How well do first-principles methods describe C3H10Cl2N2Pd (Pbcm)?

### Volume
| source | value | notes |
|---|---|---|
| r²SCAN+rVV10 | 10.02 Å³/atom | calculated |
| expt. | 10.75 Å³/atom | 296 K, diffraction |